PrIrSi (space group P4/nmm) by PET-OMat-S (machine-learned potential) => elastic tensor component C44 53.66 GPa, Poisson's ratio (Voigt–Reuss–Hill average) 0.158, longitudinal sound velocity vl (polycrystalline) 4.017 km/s, transverse wave speed cT in a polycrystalline solid 2.559 km/s, Debye temperature derived from elastic moduli 303.3 K
Nb6Cr5Ni (space group Immm), -3.6% uniaxial strain along [001] by MACE-MPA-0 (machine-learned potential) => strain-induced change in total energy 7.355 meV per atom, uniaxial stress (tension positive) -4.466 GPa
FeCo3 (space group P-6m2) by rVV10 => magnetic moment 1.76 μB/atom
MnS₂ (space group P3̄m1), +1.2% (0001) biaxial strain by HSE => magnetic moment 1.00 μB/atom
Sc₂AsSb (space group R3̄m) by MACE-MPA-0 (machine-learned potential) (remark: without LO-TO splitting) => maximum zone-center phonon frequency (no LO-TO splitting) 241 cm^-1
FeGa₄ (space group P4/mmm) by HSE (remark: doubtful) => average volume per atom 17.8 Å^3/atom
Ni3Sn-type Ti₃In, +1% [11̄00] uniaxial strain by r²SCAN => density of states N(E) averaged over approximately EF ± 0.2 eV 0.865 states/eV per atom, strain-induced change in total energy 0.534 meV per atom, uniaxial stress (tension positive) 1.228 GPa
In₃Al₃P₅Sb (space group P3m1) by PET-MAD-S 1.6 (machine-learned potential) => average volume per atom 24.3 Å^3/atom
ZrPo (space group P63/mmc), +1% uniaxial strain along [1-100] by LDA => density of states N(E) averaged over approximately EF ± 0.2 eV 0.393 states/eV per atom
C₄H₃IN₂ (space group Pnma) by rVV10 => electron effective mass m* 1.02 mₑ
InGa4Sb5 (space group Cm) by LDA (remark: doubtful: it includes the strain energy of another functional's geometry) => E_form -0.11 eV/atom
Cd2CrAl3O8 (space group R-3m), +2.25% shear strain between [11-20] and [0001] by MACE-MPA-0 (machine-learned potential) => strain-induced change in total energy 1.035 meV per atom, tangential stress 1.330 GPa
Mg2PbCl6 (space group P-31m) by r²SCAN => G_Hill 16.17 GPa, VRH Young's modulus 42.63 GPa, elastic tensor component C11 67.09 GPa, elastic tensor component C12 31.97 GPa, elastic tensor component C13 28.59 GPa
CoNi₁₂Au₃ (space group P4/mmm) by HSE (remark: doubtful: the cell isn't fully relaxed) => average volume per atom 12.9 Å^3/atom
Zr2MoGe2 (space group P4/mbm) by GGA-PBEsol => density of states N(E) averaged over approximately EF ± 0.2 eV 0.334 states/eV per atom
SbSc3S4Te2 (space group Cm) by HSE => calculated min. direct gap 2.843 eV, hole conductivity effective mass (directional harmonic mean) 1.159 mₑ
α-As₂Te₃ (space group C2/m), [001]–[010] shear strain: +4.5% by M06-2X => calculated band gap 2.39 eV [experimental value: unstrained As2Te3 (monoclinic, C2/m): band gap = 1.0 eV (0 K)]
antipolar orthorhombic ZrO₂ by GGA-PBEsol => average volume per atom 11.2 Å^3/atom [experimental value: ZrO2 (P21/c): volume = 11.72 Å³/atom (diffraction)]
La₂CoAg (space group R3m) by r²SCAN => E_form -0.03 eV/atom
LiNi₂IO₆ (space group R3) by PET-OMat-S (machine-learned potential) => elastic tensor component C44 43.71 GPa, Poisson's ratio (Voigt–Reuss–Hill average) 0.264, longitudinal sound velocity vl (polycrystalline) 5.745 km/s, transverse wave speed cT in a polycrystalline solid 3.253 km/s, Debye temperature derived from elastic moduli 486.1 K
Cu₂Ge₂PBi₃ (space group C2) by PET-MAD-S 1.6 (machine-learned potential) => B0 55 GPa
MgZrPd₂ (space group Cmmm), +1.5% (100) biaxial strain by PET-OMAD-S (machine-learned potential) (remark: doubtful: it relaxed to a cell whose proportions differ from the given one's by over 8%) => average volume per atom 17.3 Å^3/atom
TiNiSi₂ (space group Pmn2₁) by SCAN => density of states N(E) averaged over approximately EF ± 0.2 eV 0.344 states/eV per atom
Fe₅Ni₆Al (space group Immm) by PET-OMat-S (machine-learned potential) => minimum optical phonon frequency ω_min at the Γ point (imaginary modes negative) 128.7 cm^-1